Calculated properties

SnO2 (space group Pbca, No. 61), +1% biaxial strain in the (001) plane by CAM-B3LYP → average volume per atom 11.4 Å³/atom [experiment: unstrained SnO2 (P42/mnm): volume = 11.92 Å³/atom (diffraction)]